compound & space group & system & method & remark & result & observed \\
\hline
1T-PtSe2 & P-3m1 & under +1.6% of biaxial strain in the (0001) plane & DFT-PBE & - & electronic density of states near the Fermi level (within about 0.4 eV) 0.256 states/eV per atom & - \\
Cu3Ni & - & (111) film, about 8 Å thick & DFT-PBE & - & WF 4.87 eV & - \\
(101) tetragonal Bi2 O2 Te1 surface & No. 139 & t$_{film}$ = 11.4 Å & SevenNet-l3i5 (machine-learned potential) & - & surface energy 0.31 J/m2 & - \\
β-Si$_3$N$_4$ & - & - & DFT (LDA) & - & V/N 10.3 Å3/atom & volume = 10.40 Å³/atom (295 K, diffraction) \\
cubic Bi1 Co4 Sb3 Zr4 & No. 215 & - & DFT-PBE & - & electron effective mass m* 1.69 mₑ & - \\
(001) orthorhombic Cd1 Cl1 S2 Sb1 surface & No. 62 & t$_{film}$ = 6.4 Å & MS2 & - & E$_{vac}$ − E$_{VBM}$ 5.84 eV & - \\
monoclinic Al1 Ga1 In4 P6 & No. 6 & As$_{\mathrm{P}}$ defect (next to 2 Ga and 2 In), 1-in-12 replacement & SCAN & doubtful: it includes the strain energy of another functional's geometry & substitutional energy 0.06 eV & - \\
Si2SnGe & P-4m2 & neutral Ge vacancy, 32-atom cell & DFT-PBE & - & average nearest-neighbor outward relaxation at the defect site -0.429 angstrom; displacement d$_{max}$ of the most displaced host atom 0.473 angstrom & - \\